Computed values

| compound | symmetry | system | method | remark | result | experimental value |
|---|---|---|---|---|---|---|
| VPt2S3Se3 | P3m1 | on the lattice of SnPt2S3Se3 | DFT-PBEsol | - | calculated band gap 0.0 eV | - |
| B2 VFe | - | - | PET-OMat-S (machine-learned potential) | - | bulk modulus 207 GPa | bulk modulus = 176 GPa (ultrasonic pulse-echo) |
| TlInClBr | P4mm | +1% uniaxial strain along [001] | DFT (LDA) | - | mean electron effective mass 0.15 electron masses | - |
| CsFe2O3 | C2/m | - | PBE+U | - | formation energy -1.5 eV per atom | - |
| HfTiZr2S8 | C2/m | - | DFT-PBE | - | formation energy -1.5 eV per atom | - |
| MgTe | P63mc | - | PET-MAD-S 1.6 (machine-learned potential) | - | volume 34 Å³ per atom | - |
| WSSe | - | 2D form, +1% uniaxial strain along a shortest lattice vector | PET-OMat-S+D3(BJ) (machine-learned potential) | - | energy relative to the unstrained cell 1.113 meV/atom; uniaxial stress, positive in tension 1.179 N/m | - |
| 21R-SiC | - | - | DFT-PBE | - | volume 10 Å³ per atom | SiC (P3m1): volume = 10.34 Å³/atom (diffraction) |
| NbCu | P63/mmc | - | DFT (r2SCAN) | doubtful: it includes the strain energy of another functional's geometry | formation energy 0.6 eV per atom | - |
| TaWS8 | P422 | - | DFT-PBE | - | bulk modulus 72 GPa | - |
| anatase (TiO2) | - | -1% biaxial strain in the (001) plane | DFT-PBE | - | energy relative to the unstrained cell 1.818 meV/atom; mean in-plane stress, positive in tension -2.515 GPa | - |
| stannite Cu2ZnSnSe4 | - | - | DFT-PBEsol | - | volume 23 Å³ per atom | volume = 22.93 Å³/atom (diffraction) |
| Cd3F2Br2Cl2 | Fmmm | -1% uniaxial strain along [001] | DFT (LDA) | - | mean electron effective mass 0.28 electron masses | - |
| SiO2 | P6222 | +3% uniaxial strain along [0001], other dimensions held | DFT-PBEsol | - | mean electron effective mass 0.51 electron masses | SiO2 (amorphous): electron mass = 0.5 m_e (film, tunnelling effective mass, thermally grown thin oxide, Fowler-Nordheim tunnelling) |
| CoPdNi2Si2Ge2 | Pm | - | DFT-PBEsol | - | calculated band gap 0.0 eV | - |
| rock-salt LaS | Fm-3m | at 0.5 GPa | DFT-PBEsol | - | density of states within about 0.2 eV of the Fermi level 0.536 states/eV per atom; mean Fermi velocity 7.374 10⁵ m/s; melting point 2705 K | LaS (Fm-3m) at ambient pressure: melting point = 2300 °C |
| ordered CdSe0.5Te0.5 | R3m | - | DFT-PBE | - | formation energy -0.5 eV per atom | - |
| LiBiO3 | R-3c | on the lattice of LiNbO3 | mBJ | - | hole mass (harmonic mean over directions) 1.838 m_e | - |
| SrZrO3 | Pnma | +2.25% biaxial strain in the (001) plane | DFT-PBEsol | - | lattice constant a 5.947 Å; lattice constant b 8.346 Å; lattice constant c 5.652 Å; density 5.371 g/cm³; mean distance to the nearest neighbour 2.186 Å; shortest distance from O to its first shell of neighbours 2.096 Å | SrZrO3 (perovskite, Pnma): a = 4.1 Å (on the paper's own axes); unstrained SrZrO3 (Pnma): density = 5.48 g/cm³ |
| InGaAlSb3 | Imm2 | - | HSE06@PBE | - | calculated smallest direct gap 0.835 eV | - |
| LaB12Pb | P4/mmm | -2% biaxial strain in the (001) plane | DFT-PBE | - | density of states within about 0.4 eV of the Fermi level 0.077 states/eV per atom | - |
| ordered Sn0.75Si0.25 | P3m1 | -2.25% uniaxial strain along [0001], other dimensions held | DFT-PBEsol | - | mean distance to the nearest neighbour 2.637 Å; shortest distance from Si to its first shell of neighbours 2.576 Å; longest distance from Si to its first shell of neighbours 2.652 Å | - |
| Hf6C5 | C2/m | +2.4% biaxial strain in the (001) plane | DFT-PBEsol | - | lattice constant a 5.795 Å; lattice constant b 10.02 Å; lattice constant c 5.616 Å; density 12.28 g/cm³; mean distance to the nearest neighbour 2.251 Å; shortest distance from Hf to its first shell of neighbours 2.226 Å | - |
| AgAlOSe | R3m | - | PBE+D3(BJ) | - | density of states within about 0.2 eV of the Fermi level 0.296 states/eV per atom; mean Fermi velocity 8.026 10⁵ m/s | - |
| WSeTe | - | 2D form, +2% biaxial strain in its plane | PET-OMat-S (machine-learned potential) | - | lowest optical phonon at the zone centre (negative if imaginary) 135.1 cm⁻¹ | - |
| ordered Ga0.5Al0.5N | Pm | - | DFT (LDA) | - | shortest distance from Ga to another atom 1.915 Å | - |
| Cu2ScGaO4 | P-3m1 | - | DFT-PBEsol | doubtful | hole mass (harmonic mean over directions) 1.041 m_e | - |
| InGaAlP3 | P3m1 | +1.2% shear strain between [1-100] and [0001] | GW (G₀W₀@LDA) | - | calculated smallest direct gap 1.617 eV | - |
| ordered Na0.25Rb0.75H | C2 | - | revPBE+D3 | doubtful: it includes the strain energy of another functional's geometry | energy relative to the Pmmm order -6.365 meV/atom | - |
| SnSeTe | - | 2D form | DFT (r2SCAN) | without LO-TO splitting | highest zone-center phonon frequency 226 cm⁻¹ | - |
| ordered Ta0.5Nb0.5P | P-6m2 | +0.75% biaxial strain in the (0001) plane | DFT-PBEsol | - | mean Fermi velocity 3.805 10⁵ m/s; energy relative to the unstrained cell 1.465 meV/atom; mean in-plane stress, positive in tension 2.176 GPa | - |
| LiCaAlP2 | Pmmm | -0.75% biaxial strain in the (001) plane | DFT-PBE | - | longest distance from Al to its first shell of neighbours 2.453 Å; strain normal to the (001) plane 2.103 % | - |